Q: What does DFT (LDA) give for hexagonal ordered W0.25Mo0.75Te2 [P-6m2] (+3% uniaxial strain along [1-100])?
A: The harmonic mean of the directional hole effective masses is 1.377 m0.

Measurements on InP (P63mc) find a hole mass of 0.81 m_e (nanostructure, along c, magneto-photoluminescence up to 29 T).
Task: estimate the WC result for wurtzite InP [P63mc].
Answer: harmonic mean of the directional hole effective masses 0.095 m0

Task: estimate the DFT-PBEsol result for orthorhombic Li2CoSnS4 [Fmm2] (remark: doubtful: the gap is so narrow that the bands may be inverted).
Answer: harmonic mean of the directional hole effective masses 3.072 m0

Q: What does RPBE give for BaCaZr2O6 [Imm2] (on the lattice of BaCaTi2O6) (remark: doubtful)?
A: The harmonic mean of the directional hole effective masses is 1.152 m0.